We ran PET-OMat-S+D3(BJ) (machine-learned potential) on trigonal K2NaNb3S9 (potassium sodium niobium sulfide) [P3m1] (remark: doubtful: the cell and its end members may not have kept one structure) and found that its KNbS3–NaNbS3 mixing energy (R3m endmembers as reference) is 0.520 meV per atom.

We ran PBE+D3(BJ) on an ultrathin sheet of monoclinic GeSSe [P2_1/m] (3 layers) and found that its energy of cleavage is 0.37 J m-2.

When the (010) surface of fergusonite YNbO4 [C2/c] (16.4 Å film) is calculated with r2SCAN, the theoretical minimum direct band gap is 3.909 eV. In the lab, bulk YNbO4 (monoclinic fergusonite, C2/c) shows a band gap of 4.56 eV (powder, 300 K, diffuse reflectance).

We ran rev-vdW-DF2 on rhombohedral NiTiCl6 (nickel titanium chloride) [R3] and found that its largest on-site spin moment is 1.388 μB.

When tetragonal LuBiV2O8 (lutetium bismuth vanadium oxide) [I-4] is calculated with HSEsol, the theoretical VBM–CBM gap is 3.49 eV.

We ran r2SCAN on hexagonal LaCrGe3 (lanthanum chromium germanide) [P6_3/mmc] and found that its density of states within about 0.4 eV of the Fermi energy is 0.377 states/eV per atom, its degree of spin polarisation around E_F is 26.47 % and its largest on-site spin moment is 2.529 μB. When it is measured, the ordered moment is 1.25 μB (hexagonal BaNiO3-type, for Cr).

We ran SevenNet-0 (machine-learned potential) on wurtzite gallium phosphide [P6_3mc] and found that its mean atomic volume is 20.9 Å^3/atom. Experimentally, GaP (F-43m) has a volume of 20.24 Å³/atom (diffraction).

We ran SevenNet-l3i5+D3(BJ) (machine-learned potential) on ZrO2 [Pca21] and found that its mean atomic volume is 11.6 Å^3/atom. When ZrO2 (Pca21) is measured, the volume is 11.28 Å³/atom (diffraction).

When a neutral Zn-on-Sn antisite in ZnSnS3 [R3c] (30-atom cell) is calculated with PBE (remark: doubtful: the moment doesn't fit the electron count, so bands are partly filled on this k-mesh), the total magnetization of the cell is 1.76 μB and the largest on-site spin moment is 0.138 μB.

We ran PBEsol on the (110) surface of PdNi3 [Pmmm] (6.2 Å film) and found that its γ_surf is 2.01 J m-2.

When the (11-20) surface of rhombohedral CdZn4Se5 (cadmium zinc selenide) [R3m] (8.1 Å film) is calculated with PBE, the ionisation energy is 5.61 eV.

We ran HSE06@PBE on orthorhombic zinc silicon nitride (1 0 0) [Pna2_1] (10.5 Å film) and found that its ionisation energy is 6.49 eV.